First-principles data

- Ba₂LaNbO₆ in C2/m, +3% [001] uniaxial strain: PET-OMAD-S (machine-learned potential) volume 16 Å³/atom [measured: unstrained Ba2LaNbO6 (C2/m): volume = 16.10 Å³/atom (diffraction)]
- NaCl-type zirconium monoarsenide, +0.5% biaxial strain parallel to (001): PET-OMAD-S (machine-learned potential) volume 20 Å³/atom [measured: unstrained ZrAs (P63/mmc): volume = 20.16 Å³/atom (diffraction)]
- Cu2In2Bi in P3m1: PET-OMat-S (machine-learned potential) volume 22 Å³/atom
- Si₂CGe in P3m1: DFT-PBEsol volume 15 Å³/atom
- trigonal K₃NaSe₂O₈, +3% [11̄00] uniaxial strain: DFT-PBEsol volume 16 Å³/atom [measured: unstrained K3NaSe2O8 (P-3m1): volume = 16.29 Å³/atom (diffraction)]
- TaVC₂ in P6̄m2: DFT-PBEsol volume 12 Å³/atom
- PtCoPd in Imm2: EAM (force field) volume 14 Å³/atom
- Ba2TiSnO6 in P4/mmm, -1.2% uniaxial strain along [001]: PET-MAD-S 1.6 (machine-learned potential) volume 13 Å³/atom
- HgSiO₃ in C2/m, at 6 gigapascals: DFT-PBE volume 11 Å³/atom
- B1 lithium fluoride, at 5 gigapascals: DFT-PBE volume 8 Å³/atom [measured: LiF (Fm-3m) at ambient pressure: volume = 8.17 Å³/atom (diffraction)]
- SiS2-type beryllium iodide: rev-vdW-DF2 volume 34 Å³/atom [measured: volume = 34.29 Å³/atom (diffraction)]
- rock-salt silicon carbide in Fm3̄m: PET-MAD-S 1.6 (machine-learned potential) volume 8 Å³/atom [measured: SiC (R3m): volume = 10.33 Å³/atom (diffraction)]
- 2H-SnS2 in P-3m1: PBE+D3(BJ) volume 23 Å³/atom
- Pb₂Mg₃S₄Se in Imm2: PET-OMat-S (machine-learned potential) volume 28 Å³/atom
- rock-salt rubidium chloride, at 4.5 gigapascals: DFT (LDA) volume 28 Å³/atom [measured: RbCl (Fm-3m) at ambient pressure: volume = 35.60 Å³/atom (diffraction)]
- Mn₂Fe₂Co in Cm, +2.4% biaxial strain parallel to (001): MEAM (force field) volume 12 Å³/atom
- K2NiF4-type Sr₂HfO₄, +1% [100] uniaxial strain: DFT-PBE volume 16 Å³/atom
- SnZr₂MoS₈ in P3m1: DFT (LDA) volume 20 Å³/atom
- Hf₂TiN₃ in C2/m, +1.2% [001] uniaxial strain: DFT-PBE volume 11 Å³/atom
- ilmenite silver bismuthate, +3.6% [0001] uniaxial strain: DFT-PBEsol volume 15 Å³/atom [measured: unstrained AgBiO3 (R-3): volume = 14.81 Å³/atom (diffraction)]
- Al₃GaB₂N₆ in P1: DFT-PBEsol volume 9 Å³/atom
- ErZr2V3Si6 in Immm: DFT-PBE volume 16 Å³/atom
- InPtAgGa in F4̄3m: rev-vdW-DF2 volume 18 Å³/atom
- vanadium nitride (VN) in P6₃/mmc: WC volume 9 Å³/atom [measured: VN (Fm-3m): volume = 8.82 Å³/atom (293 K, diffraction)]